1. hcp elemental iron (P63/mmc, #194), +2.25% biaxial strain in the (10-10) plane, other dimensions held: SevenNet-0 (machine-learned potential) lowest optical-branch frequency at the BZ center (negative for an imaginary mode) 113.8 cm-1
2. NdGa (Cmcm), +2% biaxial strain in the (010) plane, other dimensions held: DFT (PBE) mean density of states in a window of roughly ±0.2 eV centred on EF 2.483 states/eV per atom, mean Fermi velocity ⟨vF⟩ 1.118 10⁵ m/s, spin polarisation of the electronic states near the Fermi level 52.83 %, largest single-site spin moment (m_max) 3.155 μB, energy difference ΔE with respect to the unstrained lattice 5.306 meV atom⁻¹, average in-plane stress (σxx + σyy)/2 (tensile > 0) 1.687 GPa
3. cubic trizirconium tetranitride (I-43d, #220): DFT (PBEsol) theoretical energy band gap 1.46 eV [experimental value: Zr3N4 (cubic Th3P4 type, I-43d): band gap 1.6 eV (direct; spectroscopy combined with theory, soft X-ray spectroscopy)]
4. ZrN (P63/mmc): DFT (PBEsol) mean atomic volume 11.9 A^3/atom [experimental value: ZrN (Fm-3m): volume 11.99 Å³/atom (diffraction)]
5. trigonal yttrium triiodide (P-31m, #162): hybrid DFT (HSE06) theoretical energy band gap 3.56 eV
6. rutile hafnium(IV) oxide, +1.6% biaxial strain in the (001) plane, other dimensions held: DFT (PBEsol) average electron effective mass 0.72 m0
7. B20 cobalt monosilicide (P213, #198), -1% uniaxial strain along [001]: DFT (PBE) lowest optical-branch frequency at the BZ center (negative for an imaginary mode) 189.9 cm-1
8. PbPd3S4 (Pmmm): PET-OMat-S (machine-learned potential) B0 66 GPa
9. GeSiO4 (I-4), +0.75% biaxial strain in the (001) plane: HSE06@PBE theoretical minimum direct band gap 6.546 eV
10. MoS4W, two-dimensional (2D) nanosheet, -0.75% biaxial strain in its plane: GFN1-xTB (tight binding) (remark: doubtful) hole effective mass (harmonic mean over directions) 1.276 m0
11. Na2PtO2 (Immm), +2.4% biaxial strain in the (001) plane: DFT (LDA) mean atomic volume 13.3 A^3/atom [experimental value: unstrained Na2PtO2 (Immm): volume 13.71 Å³/atom (diffraction)]
12. monoclinic N3NbZr2 (C2/m, #12): DFT (PBEsol) (remark: doubtful: it includes the strain energy of another functional's geometry) relative energy vs. Immm ordering -3.288 meV atom⁻¹
13. MgCrO4 (Cmcm), -2% uniaxial strain along [001]: DFT (PBEsol) hole effective mass (harmonic mean over directions) 2.034 m0, energy difference ΔE with respect to the unstrained lattice 1.518 meV atom⁻¹, uniaxial normal stress (compression negative) -1.721 GPa
14. perovskite magnesium metagermanate, +1.5% uniaxial strain along [001]: HSE06@PBE theoretical energy band gap 4.57 eV [experimental value: unstrained MgGeO3 (Pbca): optical gap 5.68 eV (polycrystal, 295 K, diffuse reflectance)]
15. monoclinic GaO3Sc (Cm, #8): MACE-MPA-0 (machine-learned potential) ΔHf -2.77 eV per atom
16. ZrNF (P4/nmm): SevenNet-0 (machine-learned potential) relative energy vs. F-43m ordering -185.5 meV atom⁻¹
17. tetragonal C2GeMn6Zn (P4/mmm, #123): SevenNet-l3i5 (machine-learned potential) ΔHf -0.13 eV per atom
18. rhombohedral Ag2Cu3 (R-3m, #166), +1.12% shear strain between [1-100] and [0001]: EAM (force field) energy difference ΔE with respect to the unstrained lattice 0.176 meV atom⁻¹, shear stress τ 0.347 GPa
19. ZrCuPb2 (P4/nmm): DFT (PBEsol) mean atomic volume 21.1 A^3/atom
20. B20 manganese silicide (P213, #198), -0.8% uniaxial strain along [111]: DFT (LDA) mean atomic volume 10.9 A^3/atom [experimental value: unstrained MnSi (P213): volume 11.82 Å³/atom (diffraction)]
21. BaCaTi2O6 (P4/mmm), P4/mmm order with 67% unlike pairs: MACE-MPA-0 (machine-learned potential) relative energy vs. Fm-3m ordering -4.466 meV atom⁻¹
22. orthorhombic Ge2O8SiSn (Pmmn, #59): MACE-MPA-0 (machine-learned potential) Hill shear modulus 124.1 GPa, E_VRH 311.3 GPa, Γ-point frequency of the computational cell's topmost phonon branch 833.9 cm-1, relative energy vs. Imm2 ordering -3.155 meV atom⁻¹, VRH Poisson's ratio 0.254, longitudinal sound velocity vl (polycrystalline) 8.041 km s⁻¹
23. cuprite (red copper oxide): hybrid DFT (HSE06) theoretical energy band gap 2.07 eV [experimental value: band gap 2.1 eV (cuprite)]
24. LiAlSe2 (R3m): LAK hole effective mass (harmonic mean over directions) 0.804 m0
25. YAl3O6 (R3), +0.8% uniaxial strain along [0001]: GLLB-SC average electron effective mass 0.46 m0
26. tetragonal NiPdZn2 (P4/mmm, #123), +0.8% uniaxial strain along [110]: PET-OMat-S (machine-learned potential) energy difference ΔE with respect to the unstrained lattice 0.194 meV atom⁻¹, uniaxial normal stress (compression negative) 0.651 GPa
27. tetragonal Cu2Li (I4/mmm, #139): DFT (r2SCAN) (remark: doubtful) mean Fermi velocity ⟨vF⟩ 8.482 10⁵ m/s
28. rhombohedral C6GeSi7 (R3m, #160): GFN1-xTB (tight binding) mean atomic volume 13.0 A^3/atom
29. hexagonal Cl3K5Te (P-62m, #189): revPBE average electron effective mass 0.50 m0
30. Pd2Ni6Ge7Si (Pm), +1% biaxial strain in the (001) plane: AM05 mean density of states in a window of roughly ±0.4 eV centred on EF 0.310 states/eV per atom
31. monoclinic C2Ge2Si3Zr (Pm, #6): DFT (r2SCAN) mean density of states in a window of roughly ±0.2 eV centred on EF 0.091 states/eV per atom
32. ZrSSe, sheet, on the lattice of SnSSe: DFT (r2SCAN) hole effective mass (harmonic mean over directions) 0.237 m0